Simulation summary

At the DFT (r2SCAN) level, monoclinic TaW3Si8 [C2/m] shows an energy of formation of -0.3 eV per atom.

According to LAK, RhTi7 [Fm-3m] (remark: doubtful: it includes the strain energy of another functional's geometry) has an energy of formation of 0.0 eV per atom.

According to DFT (PBE), orthorhombic SmNdMn2Ni8 [Pmmm] has an energy of formation of -0.2 eV per atom.

According to DFT (PBEsol), tetragonal V2Pt3 [I4/mmm] has an energy of formation of -0.6 eV per atom.

At the PET-OMat-S (machine-learned potential) level, VRu3 [Imm2] shows an energy of formation of -0.1 eV per atom.

At the DFT (r2SCAN) level, rhombohedral PbSnHg2Se4 [R3m] shows an energy of formation of -0.3 eV per atom.

According to r²SCAN+rVV10, Y2SeO5 [Aem2] (remark: doubtful: it includes the strain energy of another functional's geometry) has an energy of formation of -2.8 eV per atom.

According to MACE-MPA-0 (machine-learned potential), tetragonal ordered Ga0.5Al0.5S [I4/mcm] has an energy of formation of -0.7 eV per atom.

At the DFT (PBEsol) level, tetragonal PtNi4Al5 [P4/m] shows an energy of formation of -0.7 eV per atom.

As measured, TiCo2Ge (Fm-3m) has a formation enthalpy of -237 kJ/mol (give or take 0.039, at 298 K, by direct synthesis calorimetry). At the DFT (r2SCAN) level, cubic TiCo2Ge [Pm-3m] shows an energy of formation of -0.3 eV per atom.

At the GAM level, rhombohedral PdB2SiO6 [R-3] shows an energy of formation of -1.6 eV per atom.

At the PET-OMAD-S (machine-learned potential) level, monoclinic Sc4AsTeSeS [P2/m] shows an energy of formation of -1.6 eV per atom.

According to DFT-LDA, monoclinic BaSbO3 [C2/m] (remark: doubtful: it includes the strain energy of another functional's geometry) has an energy of formation of -2.4 eV per atom.

According to hybrid DFT (HSE06), trigonal PtPdTe3Se [P3m1] (remark: doubtful: it includes the strain energy of another functional's geometry) has an energy of formation of -0.4 eV per atom.

According to DFT (PBEsol), tetragonal Pu2InSi [P4/mmm] (remark: not the ground state) has an energy of formation of -0.4 eV per atom.

According to TM, tetragonal Fe6CoPt2Ni [P4mm] (remark: doubtful: it includes the strain energy of another functional's geometry) has an energy of formation of -0.1 eV per atom.